DFT results

monoclinic HfS$_{4}$Sn (P2$_{1}$), (1 0 0)-oriented surface, 12.4 Å slab / HSE06@PBE / calculated E$_{g}$ (direct): 1.434 eV
IrCu (R-3m), (11-20) surface, 8.0 Å film / vdW-DF-cx / surface energy σ: 3.10 J/m²
orthorhombic calcium diantimonide (Cmcm), (1 0 0)-oriented surface, 11.4 Å slab / GGA-PBE (remark: doubtful: it includes the strain energy of another functional's geometry) / surface energy σ: 0.64 J/m²
monoclinic CdH$_{4}$O$_{4}$Zn (P2/m) / HSE06@PBE / calculated bandgap: 3.70 eV
cubic cesium hexaiodostannate (Fm-3m) / GGA-PBE / cell parameter a: 12.05 Å / ρ: 4.353 g/cc / average nearest-neighbor distance: 3.211 Å / mean I NN distance: 2.911 Å [lab value: a = 11.653 Å (powder, diffraction)]
tetragonal Mn$_{2}$O$_{12}$Sr$_{4}$TiZr (I4/mmm) / LDA (remark: not the ground state) / maximum local spin moment: 2.545 μB
beta-tin nitride, (0001)-oriented surface, 6.9 Å slab / GGA-PBE / E$_{vac}$ − E$_{CBM}$: 5.55 eV
purple plague (AuAl$_{2}$), (1 1 0)-oriented surface, 10.7 Å slab / GGA-PBE / average nearest-neighbor distance: 2.611 Å / separation of the film's two opposite outermost atomic planes: 8.602 Å / shortest interatomic contact: 2.595 Å
orthorhombic SnTi$_{2}$Zn (Pmmm), (1 1 0)-oriented surface, 7.1 Å slab / r²SCAN / average DOS within approximately ±0.2 eV of the Fermi level: 1.109 states/eV per atom
TiAsI (P3m1), sheet, 1 layer / r²SCAN (remark: doubtful) / E$_{vac}$ − E$_{CBM}$: 4.85 eV
monoclinic zirconium dioxide / GGA-PBEsol / calculated bandgap: 3.57 eV [lab value: band gap 5.5 eV]
HfZrS4 (P21/m), Sb substituting for Zr, 1 in 4 / GGA-PBEsol / cell parameter a: 6.524 Å / lattice parameter b: 3.766 Å / c-axis lattice parameter: 10.11 Å / mean distance between the dopant and its 7 nearest neighbours: 2.671 Å / ΔV$_{atom}$/V$_{atom}$: 1.247 %